crystal & space group & system & functional & remark & result & observed \\
\hline
Hf$_4$ZrC$_4$ & I4/m, tetragonal & - & the Boltzmann equation for a metal (on r2SCAN's electron-phonon coupling, with PBEsol's spin-orbit correction) & - & r2SCAN electron mean free path at room temperature, including any spin-orbit correction 10.7 nm; intrinsic (phonon-limited) resistivity ρ at room temperature 24.29 μΩ·cm; r2SCAN resistivity of a square wire of width 8 nm at room temperature, including any spin-orbit correction 42.1 μΩ·cm; r2SCAN Drude scattering time τ of electrons at room temperature, including any SOC correction 18.2 fs; ratio of worst-direction to best-direction resistivity in r2SCAN, after any SOC correction 1.01; phonon-limited resistivity at room temperature along the most conductive direction (r2SCAN, with any spin-orbit correction) 24.19 μΩ·cm & - \\
Pb2P2Se6 & P21/c & (10-1) surface & r2SCAN+rVV10 & - & surface formation energy 0.34 J/m^2 & - \\
Pd$_5$Ag$_2$Sn & I4/mmm, tetragonal & - & r²SCAN & - & spectral width of the hyperbolic region 0.00 eV; C*$_{ab}$ 4.8; CIELAB lightness 83; color coordinate a* 0.00; b* value 5; lowest principal plasma energy 3.30 eV & - \\
SrCu2O3 & Cmmm & - & r2SCAN+U & - & crystallographic density D$_x$ 5.50 g/cc; energy relative to competing phases 10 meV per atom & - \\
BaGa(BO$_3$)F$_2$ & P6$_3$/m, hexagonal & - & r²SCAN & - & atomic volume 12.4 Å3/atom & volume = 12.54 Å³/atom (diffraction) \\
Zr3N2 & R-3c & (11-20) surface & r²SCAN & - & surface formation energy 2.36 J/m^2 & - \\
Sc$_2$Ir$_3$Al (010) surface & Cmmm, orthorhombic & - & r²SCAN & - & surface formation energy 2.10 J/m^2 & - \\
BeZnGe$_2$As$_4$ & I$\bar{4}$, tetragonal & start: r²SCAN & GW (G₀W₀@r2SCAN) & - & computed energy gap 1.47 eV & - \\
Ca$_3$Pt$_4$Cd$_8$ & Fm$\bar{3}$m, cubic & - & r²SCAN & - & net spin moment 0.00 μB/atom & - \\
BiGeTe$_3$ & P$\bar{3}$1m, trigonal & - & Boltzmann equation in r2SCAN+D4 & - & fractional contribution of intermode tunnelling to κ$_{ph}$ at room temperature from the phonon Boltzmann equation in r2SCAN 4.09 %; average lattice thermal conductivity at room temperature from the Boltzmann transport equation with r2SCAN 2.03 W/(m K); r2SCAN+vdW average phonon linewidth-to-frequency ratio at room temperature 1.7 %; κ$_{lat}$ along the lowest-conductivity axis (T = 300 K, r2SCAN+rVV10) 0.721 W/(m K); highest-to-lowest directional ratio of lattice thermal conductivity κ$_l$ at room temperature obtained by solving the BTE with r2SCAN force constants 3.73 & - \\
calcite-type scandium borate & - & - & r²SCAN & - & formation enthalpy -3.27 eV/atom & - \\
HfOSe & P2$_1$3, cubic & - & HSE06 & - & computed E$_g$ (direct) 4.16 eV; bandgap calculated with spin–orbit coupling (SOC) 3.19 eV & - \\
rubidium pentafluoroaluminate (Rb$_2$AlF$_5$) & P4/mmm, tetragonal & (100) surface & r2SCAN+rVV10 & may be polar & surface formation energy 1.33 J/m^2 & - \\
silver sulfide (Ag$_2$S) & Cmcm, orthorhombic & - & r²SCAN & - & formation enthalpy -0.12 eV/atom & Ag2S (α orthorhombic, P21/c): formation enthalpy = -32.59 kJ/mol (298.15 K) \\
CaMg$_3$Zn (100) surface & P2$_1$/m, monoclinic & - & r²SCAN & - & surface formation energy 0.70 J/m^2 & - \\
ErZnAl & P6$_3$/mmc, hexagonal & - & r²SCAN & - & rigidity modulus 59 GPa; modulus of elasticity 143 GPa & - \\